{"formula": "NiSi2 (nickel disilicide)", "sg": "Fm-3m, #225", "case": "-1.5% axial strain in the [110] direction", "xc": "MACE-MPA-0 (machine-learned potential)", "volume [Å^3/atom]": 13.4, "measured": "unstrained NiSi2 (Fm-3m): volume = 13.17 Å³/atom (diffraction)"}
{"formula": "ordered ZnTe0.5S0.25Se0.25", "sg": "Amm2, #38", "case": "under an applied pressure of 6 GPa", "xc": "TASK", "hole eff. mass (directional harmonic avg.) [m_0]": 0.301}